Simulation summary

Within DFT (r2SCAN), CaIn₂CdCl₆ (R3) is found to have an atomic volume of 28.8 Å³ per atom.
Sc₄ZrCd₅ (P4/mmm) (lattice fixed to that of Sc₄ZrZn₅) was studied in PET-OMAD-S (machine-learned potential), where its Hill shear modulus equals 41.22 GPa, its modulus of elasticity (Hill average) equals 113.0 GPa, its elastic stiffness c11 equals 158.7 GPa, its elastic stiffness c12 equals 136.7 GPa, its elastic stiffness c13 equals 139.2 GPa and its elastic stiffness c33 equals 160.3 GPa.
Within DFT-PBEsol, NaScPb2O6 (R3) (remark: doubtful) is found to have an εs of 16.0.
Within DFT (r2SCAN), Ir2CoPdSi2 (P3m1) (-3% biaxial strain in the (0001) plane) is found to have a (0001) out-of-plane strain of 4.989 %.
Within DFT (LDA), silver tetracyanoborate (P4̄3m) (ε_biax = +1.6% in the (001) plane) is found to have an atomic volume of 17.9 Å³ per atom.
Within DFT (r2SCAN), TiPt₇ (I4/mmm) (ε_biax = -0.5% in the (001) plane) is found to have a lattice parameter along the a axis of 3.914 Å, a lattice parameter c of 15.84 Å, a density of 19.35 g/cc, an average distance from each atom to its closest neighbor of 2.740 Å, a shortest Ti nearest-neighbour distance of 2.730 Å and a first-shell Ti bond distance (max.) of 2.767 Å.
Within DFT (LDA), C₄H₈N₂O₄ (C2/m) is found to have an atomic volume of 8.7 Å³ per atom. Measurements on it find a volume of 9.35 Å³/atom (diffraction).
BaAlGeH (P3m1) ([0001] axis strained by +1.5%, remaining dimensions unchanged) was studied in DFT-PBEsol, where its direction-averaged hole mass mh (harmonic mean) equals 0.575 m_e, its energy relative to the unstrained structure equals 0.757 meV atom⁻¹ and its applied uniaxial stress (σ > 0 for tension) equals 0.917 GPa.
CoNi₂Cd (P4/mmm) was studied in MS-B86bl, where its atomic volume equals 12.8 Å³ per atom.
CaSnBi₂O₈ (Immm) was studied in DFT (r2SCAN), where its density equals 7.007 g/cc, its average distance from each atom to its closest neighbor equals 2.089 Å, its lattice parameter along the a axis equals 7.016 Å, its cell length b equals 7.118 Å and its lattice parameter c equals 13.38 Å.
Within PBEsol+DMFT, HfMn₂Al₅ (I4/mmm) is found to have a largest screened d-shell local moment in the paramagnetic phase of 2.240 μB and a largest instantaneous d-electron local moment of 2.744 μB.
hexagonal barium titanium selenide (+1% axial strain in the [0001] direction) was studied in PET-OMAD-S (machine-learned potential), where its atomic volume equals 24.9 Å³ per atom.
Within DFT-PBEsol, Ta₂IrNi₈ (C2/m) is found to have an atomic volume of 11.9 Å³ per atom.
Zr₂Co₄MgZn (Amm2) was studied in HISS, where its DOS near EF (about ±0.2 eV) equals 0.085 states/eV per atom.
ScMnNS (P4/mmm) was studied in DFT (r2SCAN), where its DOS near EF (about ±0.2 eV) equals 0.222 states/eV per atom, its Fermi-surface average of vF equals 6.241 10⁵ m/s, its spin polarization near EF equals 13.06 % and its largest on-site spin moment equals 4.134 μB.
Within SevenNet-l3i5 (machine-learned potential), Co₆BSnPb (P4/nmm) is found to have a bulk modulus B of 148 GPa.
Within PET-OMAD-S+D3(BJ) (machine-learned potential), ilmenite cadmium metastannate (R3̄) ([112̄0] axis strained by +2%, remaining dimensions unchanged) is found to have an energy relative to the unstrained structure of 4.050 meV atom⁻¹ and an applied uniaxial stress (σ > 0 for tension) of 5.008 GPa.
Within DFT-PBEsol, Sr4PbS5 (I4/mmm) is found to have a computed min. direct gap of 1.322 eV.
C₆H₉NO₄S (P2₁/c) was studied in evGW0@r2SCAN, where its computed min. direct gap equals 6.576 eV.
Within optB86b-vdW, CoCu5 (P2/m) is found to have a net magnetization of 0.20 Bohr magnetons per atom.
Within PET-OMat-S (machine-learned potential), HgGa₄As₄S (R3m) (ε_biax = +2.4% in the (101̄0) plane) is found to have an energy relative to the unstrained structure of 10.10 meV atom⁻¹ and a ⟨σ∥⟩ (tension positive) of 2.697 GPa.
Within vdW-DF2, MgCdO₂ (P4/mmm) is found to have a bulk modulus B of 125 GPa.
Within DFT-PBEsol, orthorhombic potassium cyanide (Pmmn) is found to have a Hill shear modulus of 5.95 GPa, a modulus of elasticity (Hill average) of 15.99 GPa, a VRH Poisson's ratio of 0.343, a longitudinal sound speed in the polycrystalline material of 3.920 km/s and a polycrystalline transverse sound velocity of 1.914 km/s.
Within rev-vdW-DF2, La2Ir3CuGa4 (P-4m2) is found to have a DOS near EF (about ±0.2 eV) of 0.706 states/eV per atom.
Within PBEsol+U, YCr₂AlO₆ (R3) is found to have a net magnetization of 0.60 Bohr magnetons per atom.
Ga₅Al₂N₇ (Imm2) (Imm2 chemical order, 29% hetero-pairs) was studied in SOGGA, where its conduction-band effective mass equals 0.20 m_e.
Within SevenNet-l3i5 (machine-learned potential), Nb₂Ni₂Zn₃ (C2/m) is found to have an atomic volume of 14.4 Å³ per atom.
Within rev-vdW-DF2, Hf₂ZrSnS₈ (P1) (P1-type ordering) is found to have an atomic volume of 22.5 Å³ per atom.
Y2Al3BN6 (R3) was studied in DFT-PBEsol, where its atomic volume equals 12.6 Å³ per atom.
Within SCAN+rVV10, Nb₂MoReSe₈ (P3m1) is found to have a computed bandgap energy of 0.00 eV.
Within DFT (r2SCAN), Sr2Cu2O5 (Pbam) (-2.4% uniaxial strain along [100]) is found to have a lattice parameter along the a axis of 5.347 Å, a cell length b of 10.96 Å, a lattice parameter c of 3.728 Å, a density of 5.814 g/cc, an average distance from each atom to its closest neighbor of 2.022 Å and a shortest Cu nearest-neighbour distance of 1.830 Å. As measured, Sr2Cu2O5 (Pbam) has a = 5.424, b = 10.837, c = 3.731 Å (powder X-ray diffraction, on the paper's own axes).
Within DFT-PBEsol, PdPt₂AgO₆ (Cmmm) (+2.4% biaxial strain parallel to (001), zero out-of-plane strain) is found to have a DOS near EF (about ±0.2 eV) of 0.389 states/eV per atom, an energy relative to the unstrained structure of 18.29 meV atom⁻¹ and a ⟨σ∥⟩ (tension positive) of 10.40 GPa.